DFT results

When neutral tungsten on the niobium site (site 4 of 6) in RhWNb14 in Cmmm (cell size N_atoms = 32) is calculated with BEEF-vdW, the N(E) within ~0.4 eV of EF is 1.068 states/eV per atom.
We ran r²SCAN on the zinc cyanamide(110) surface in I-42d (6.2 Å slab) (remark: doubtful: the cells may differ in a second way, such as a distortion that only some of them made, so their differences needn't come from the stated change) and found that its electron affinity χ is 2.50 eV.
When a (110)-oriented slab of tin arsenide (with a thickness of about 12 Å) is calculated with GGA-PBEsol, the E_vac − EF is 4.53 eV.
We ran MEAM (force field) on Co5Cr in C2/m and found that its lowest q = 0 optical phonon frequency ν_opt (minus sign if imaginary) is 130.5 cm⁻¹.
When a neutral O interstitial in MgMo2Si2 in P4/mbm (30-atom cell) is calculated with GGA-PBEsol, the N(E) within ~0.4 eV of EF is 0.331 states/eV per atom.
When a bismuth-for-calcium substitution in cubic pyrochlore calcium pyrotantalate (substitution level 1/8) is calculated with r2SCANh, the theoretical width of the largest electronic gap close to EF is 3.094 eV and the theoretical energy of the lowest unoccupied state relative to the highest occupied state is 0.000 eV.
We ran r2SCAN+D3(BJ) on HgMgTe2 in I-42d and found that its harmonic mean of the directional hole effective masses is 0.271 mₑ.
When an iridium-for-palladium substitution in palladium tetrafluoride in I4_1md (substitution level 1/8) is calculated with r2SCAN+D3(BJ)-ATM, the substitution energy is -1.25 eV.
When Sc2SrS3O in Cmc2_1 is calculated with GGA-PBEsol, the mean atomic volume is 18.9 A^3/atom.
When Si3Ge2Sn in Pm is calculated with HSE, the theoretical width of the largest electronic gap close to EF is 0.650 eV and the theoretical energy of the lowest unoccupied state relative to the highest occupied state is 0.650 eV.
We ran r²SCAN on the (010) surface of LiLa2ReO6 in P21/c (5.7 Å film) and found that its electron affinity χ is 3.27 eV.
We ran GGA-PBEsol on Rb3MoSe4 in I-43m and found that its mean atomic volume is 34.1 A^3/atom.
We ran MACE-MPA-0 (machine-learned potential) on As substituting for S (site 4 of 4) in Cd4HgS4Se in P1 (1 in 16) and found that its substitution energy is 1.11 eV.
When zircon-type scandium vanadate in I4_1/amd is calculated with r²SCAN, the mean atomic volume is 11.8 A^3/atom. In the lab, ScVO4 (I41/amd) shows a volume of 11.79 Å³/atom (296 K, diffraction).
We ran PET-OMAD-S (machine-learned potential) on the In3PdRu2Sc3(10-10) surface in P-62m (13.2 Å slab) and found that its surface energy per unit area is 1.36 J m⁻².
When the D011 nickel trialuminide(001) surface (12.0 Å slab) is calculated with GGA-PBEsol, the E_vac − EF is 4.21 eV.
We ran r2SCAN+D3(BJ)-ATM on a chlorine-for-iodine substitution in NbSe2IBr in P-1 (substitution level 1/6) and found that its substitution energy is -0.71 eV.
When the SnInAu2Ba(100) surface in I-4m2 (6.9 Å slab) is calculated with TM (remark: doubtful), the N(E) within ~0.2 eV of EF is 0.637 states/eV per atom.
When a neutral vacancy on the phosphorus sublattice (site 2 of 3) in Ga3In2P5 in C2 (cell size N_atoms = 30) is calculated with HSE, the theoretical width of the largest electronic gap close to EF is 1.188 eV and the theoretical energy of the lowest unoccupied state relative to the highest occupied state is 0.000 eV. In experiments on Ga0.6In0.4P (alloy, F-43m), the optical gap is 1.85 eV (continuous film 3-3.5 nm thick on GaP(111), ion-implanted and annealed, light absorption edge extrapolation).
We ran HISS+SOC on the BiKSeTe(11-20) surface in R3m (6.6 Å slab) and found that its valence band maximum below the vacuum level is 4.76 eV.
We ran MACE-MPA-0 (machine-learned potential) on NiFeCu2Zr8 in P422 and found that its ΔEf is -0.16 eV/atom.
When the InAuPdLa(11-20) surface in R3m (4.7 Å slab) is calculated with r²SCAN, the E_vac − EF is 2.98 eV.
When the ULi3O4(100) surface in I4/mmm (6.7 Å slab) is calculated with HSE (remark: doubtful: it includes the strain energy of another functional's geometry), the surface energy per unit area is 0.74 J m⁻².
We ran r²SCAN on Bi3Cs3S3Te2Se in Cm and found that its ΔEf is -0.84 eV/atom.
We ran r²SCAN on Cu2BeGeS4 in C2 (remark: doubtful) and found that its electron effective mass is 0.43 mₑ.
We ran HSE12s on the (110) surface of YScRhPt in P4mm (11.7 Å film) (remark: doubtful: it includes the strain energy of another functional's geometry) and found that its surface energy per unit area is 1.17 J m⁻².
When the IrKCs2H6(110) surface in Fm-3m (6.2 Å slab) is calculated with GGA-PBEsol, the electron affinity χ is 1.33 eV.
We ran BEEF-vdW on Co5IrSc6 in C2/m and found that its N(E) within ~0.4 eV of EF is 0.468 states/eV per atom and its spin polarization near the Fermi level is 15.53 %.
When neutral hafnium on the nickel site (site 3 of 3) in Ni9Hf2Y in C2/m (36-atom cell, chemical potentials of the pure elements) is calculated with GGA-PBEsol, the defect formation enthalpy ΔHf is 1.01 eV.
When a rhodium-for-platinum substitution in tetragonal platinum(II) sulfide (substitution level 1/16) is calculated with HISS, the theoretical width of the largest electronic gap close to EF is 2.081 eV, the theoretical energy of the lowest unoccupied state relative to the highest occupied state is 2.081 eV, the total magnetization of the cell is 1 μB and the largest atomic spin magnetic moment is 0.773 μB. When PtS (tetragonal, B17, P42/mmc) is measured, the band gap is 0.64 eV (polycrystal, thermal gap, p-type).
We ran GGA-PBEsol on TaVSi in P-62m and found that its elastic tensor component C13 is 173.3 GPa, its elastic tensor component C33 is 255.2 GPa, its elastic tensor component C44 is 144.0 GPa, its frequency of the highest optical mode at Γ in the computed cell is 465.4 cm⁻¹, its largest atomic spin magnetic moment is 0.227 μB and its Poisson's ratio νH in the Hill approximation is 0.294.
We ran HSE on Sc4As2PSe in P4/mmm and found that its K0 is 97 GPa.